| Formula | Symmetry | Case | experimental value | Theory | Calculated energy gap [eV] |
|---|---|---|---|---|---|
| rhombohedral ordered Hg$_{0.8}$Zn$_{0.2}$Se | R3m | under biaxial strain of +1% in the (0001) plane | - | DFT-PBE | 0.00 |
| tetragonal MgScSe$_{2}$I | I$\bar{4}$m2 | under +2.25% shear between [001] and [100] | - | DFT-HSE06 | 2.68 |
| orthorhombic ordered InP$_{0.5}$As$_{0.25}$Sb$_{0.25}$ | Pmm2 | - | - | PW91 | 0.00 |
| Mg5SSe2Te2 | Imm2 | - | - | PBE0 | 3.49 |
| cubic perovskite lanthanum aluminate | - | under biaxial strain of +1% in the (111) plane | unstrained LaAlO3 (amorphous): band gap 5.6 eV | PW91 | 3.52 |
| rhombohedral CsO$_{3}$Cl | R3m | constrained to the RbO$_{3}$Cl lattice | - | GW (G0W0@PBE) | 8.28 |
| monoclinic ordered Hf$_{0.5}$Ti$_{0.5}$VO$_{4}$ | P2 | - | - | DFT-r2SCAN | 0.00 |
| tetragonal magnesium oxide | P4/mmm | - | MgO (rock salt, Fm-3m): band gap 7.7 eV | HSEsol | 3.24 |
| anatase TiO2 | I41/amd | +4.5% shear strain between [100] and [001] | unstrained TiO2 (anatase, I41/amd): band gap 3.2 eV (bulk) | DFT (LDA) | 2.12 |
| tetragonal ordered CsSnCl$_{1.5}$Br$_{1.5}$ | P4mm | - | CsSnCl1.5Br1.5 (alloy, Pm-3m): band gap 2.26 eV (diffuse reflectance) | HSE06@PBE | 1.11 |
| trigonal GeSn$_{2}$S$_{3}$Se$_{3}$ | P3m1 | - | - | DFT-HSE06 | 0.71 |
| trigonal ordered Cd$_{0.25}$Hg$_{0.25}$Zn$_{0.5}$S | P3m1 | - | - | DFT-PBEsol | 0.53 |